DFT results

According to HSE06 hybrid DFT, tetragonal MgNa2SnS4 (magnesium sodium tin sulfide) (space group I-4) (remark: doubtful: it relaxed to a cell whose proportions differ from the given one's by over 8%) has a calculated lowest direct bandgap of 3.566 eV, a hole effective mass (harmonic mean over directions) of 0.814 m_e, a shear modulus (VRH average) of 10.37 GPa, an isotropic Young's modulus in the Voigt–Reuss–Hill (VRH) scheme of 27.95 GPa, a C11 of 56.61 GPa and a C12 of 25.85 GPa.

According to GGA-PBEsol, monoclinic Cd5Mg2STe6 (space group Cm) has a calculated lowest direct bandgap of 0.900 eV.

According to GW (G0W0@HSE06), orthorhombic Ba4O8SbY (space group Cmmm) has a calculated lowest direct bandgap of 5.335 eV.

According to HSE06 hybrid DFT, Bi2TeO6 (space group Aea2) has a calculated lowest direct bandgap of 2.784 eV and a 50th-percentile optical transition energy of 8.306 eV.

According to HSE06 hybrid DFT, monoclinic GeO3Si (space group P2/c) (on the lattice of SnSiO3) has a calculated lowest direct bandgap of 4.562 eV.

At the HSE06+D3(BJ) level, triclinic BiSe2 (bismuth selenide) (space group P-1) (at 3 GPa) shows a calculated lowest direct bandgap of 0.777 eV.

According to HSE06 hybrid DFT, Rb2AgNbO4 (space group I-42m) has a calculated lowest direct bandgap of 3.651 eV and a hole effective mass (harmonic mean over directions) of 2.029 m_e.

According to HSE06+D3(BJ), triclinic C7H7N5O2S (space group P-1) has a calculated lowest direct bandgap of 4.883 eV.

At the GW (G0W0@r²SCAN) level, orthorhombic SrCaSnO4 (strontium calcium tin oxide) (space group Cmcm) shows a calculated lowest direct bandgap of 4.926 eV.

At the DD-PBE0 level, tetragonal Cd2O8STe (space group P-4m2) (at 1 GPa) (remark: doubtful: the cell may not be fully relaxed) shows a calculated lowest direct bandgap of 6.884 eV.

According to HSE06@PBE, ZrSnSe2S2 (space group P-4) (at 1.5 GPa) has a calculated lowest direct bandgap of 2.003 eV.

At the DD-RSH-CAM level, trigonal MgSe2Te4Zn5 (space group P3m1) (+2.4% biaxial strain in the (0001) plane) shows a calculated lowest direct bandgap of 1.956 eV.

According to r²SCAN+D3(BJ), trigonal Al3AsP2 (space group P3m1) has a calculated lowest direct bandgap of 2.904 eV.

At the DFT-LDA level, KAuCl4 (space group C2/c) (on the lattice of RbAuCl4) shows a calculated lowest direct bandgap of 1.728 eV.

At the DD-RSH-CAM level, triclinic C4H5NO4Se (space group P-1) shows a calculated lowest direct bandgap of 6.114 eV.

According to mTASK, orthorhombic CO2 (space group Pbcn) (at 2 GPa) has a calculated lowest direct bandgap of 9.952 eV.

According to HSE03, PdSiS (space group Pca21) has a calculated lowest direct bandgap of 1.128 eV.

At the rVV10 level, C7H8S (space group P21) (+1.2% biaxial strain in the (010) plane) shows a calculated lowest direct bandgap of 3.395 eV.

At the HSE06+D3(BJ) level, triclinic C8H5ClN4 (space group P-1) (at 3 GPa) (remark: doubtful: the cell isn't fully relaxed) shows a calculated lowest direct bandgap of 3.636 eV and a hole effective mass (harmonic mean over directions) of 1.236 m_e.

At the r²SCAN0 level, C4Te6 (space group P21/c) (at 2 GPa) (remark: doubtful) shows a calculated lowest direct bandgap of 1.510 eV.

At the r²SCANh level, monoclinic C5H10N2Te2 (space group C2/c) (at 4 GPa) shows a calculated lowest direct bandgap of 2.022 eV.

At the r²SCAN+D3(BJ) level, tetragonal Br4Te (space group I41/amd) shows a calculated lowest direct bandgap of 2.636 eV.

At the r²SCAN+D4 level, monoclinic C2H9N4O4P (space group Cc) (at 1 GPa) shows a calculated lowest direct bandgap of 5.436 eV.

At the B3LYP level, orthorhombic ordered Cd0.2Hg0.6Mg0.2Se (space group Imm2) (at 1.5 GPa) shows a calculated lowest direct bandgap of 1.006 eV and a 50th-percentile optical transition energy of 5.096 eV.

According to r2SCAN meta-GGA, β-CCuNS (space group P63mc) has a calculated lowest direct bandgap of 2.706 eV. In the lab, CCuNS (rhombohedral beta-CCuNS, R3m) shows a smallest direct gap of 3.84 eV (film, UV-vis absorption).

At the HSE06 hybrid DFT level, trigonal Ba2CaTe3 (barium calcium telluride) (space group P-3m1) shows a calculated lowest direct bandgap of 2.866 eV and a hole effective mass (harmonic mean over directions) of 0.399 m_e.

At the evGW@r²SCAN level, scheelite-type O4RbRe (+3% biaxial strain in the (100) plane) shows a calculated lowest direct bandgap of 8.450 eV.

At the HSE06+D3 level, orthorhombic ClN3 (space group Cmc21) (at 4 GPa) shows a calculated lowest direct bandgap of 3.546 eV and a hole effective mass (harmonic mean over directions) of 5.368 m_e.

According to HSE06 hybrid DFT, stannite-type Cu2SiTe4Zn (+2.4% biaxial strain in the (001) plane, other dimensions held) has a calculated lowest direct bandgap of 1.007 eV. Measurements on unstrained Cu2SiTe4Zn (stannite, I-42m) find a band gap of 1.47 eV (300 K, direct).

At the DD-r²SCANH level, KNaBeGeCl6 (space group R3) (+1% biaxial strain in the (0001) plane) shows a calculated lowest direct bandgap of 7.223 eV.

According to evGW0@r²SCAN, rhombohedral ordered Mg0.25Hg0.75S (space group R3m) (+1.6% biaxial strain in the (0001) plane) has a calculated lowest direct bandgap of 0.751 eV.

At the PBE0 level, hexagonal BaAgBi intermetallic (space group P63/mmc) (+1.5% biaxial strain in the (11-20) plane) (remark: doubtful: the k-points may have missed a band edge, or a crossing of bands) shows a calculated lowest direct bandgap of 0.628 eV.